Q: What does DFT (LDA) give for CuAu-ordered Ga2PAs?
A: The atomic volume is 21.1 Å³/atom.

Q: What does DFT (LDA) give for the gallium indium antimonide GaInSb2 (space group P3m1)?
A: The atomic volume is 30.7 Å³/atom.

Task: estimate the PET-MAD-S 1.6 (machine-learned potential) result for Nb6AlSb (space group Pm-3) (+1.5% uniaxial strain along [111]).
Answer: atomic volume 18.2 Å³/atom

Q: What does DFT-PBEsol give for the silver zinc gallium oxide AgZn2GaO4 (space group P2/m)?
A: The atomic volume is 11.3 Å³/atom.

Q: What does DFT-PBE give for In2GeSiO7 (space group Cm)?
A: The atomic volume is 12.9 Å³/atom.

Task: estimate the PBE+U result for the barium nickel aluminum oxide Ba2NiAl3O8 (space group P2_1).
Answer: atomic volume 15.5 Å³/atom

Task: estimate the DFT (LDA) result for MoSSe (space group P-6m2) ((0001) plane strained biaxially by -0.75%).
Answer: atomic volume 18.0 Å³/atom

As measured, CoSi2 (Fm-3m) has a volume of 12.87 Å³/atom (diffraction).
Task: estimate the PW91 result for fluorite-type cobalt disilicide (space group Fm-3m).
Answer: atomic volume 12.8 Å³/atom

Q: What does DFT-PBEsol give for the copper aluminum germanide Cu6AlGe (space group Pmm2)?
A: The atomic volume is 12.1 Å³/atom.

Q: What does PET-OMAD-S+D3(BJ) (machine-learned potential) give for the cesium rubidium bromide Cs5RbBr6 (space group P2/m) (-1.6% uniaxial deformation along [100])?
A: The atomic volume is 34.6 Å³/atom.

Task: estimate the DFT-PBE result for GeSiO4 (space group P2_1) ((001) plane strained biaxially by -0.75%).
Answer: atomic volume 15.3 Å³/atom

When K2AgI3 (Pnma) is measured, the volume is 38.52 Å³/atom (diffraction).
Task: estimate the DFT-PBEsol result for the potassium silver iodide K2AgI3 (space group P-3m1).
Answer: atomic volume 36.4 Å³/atom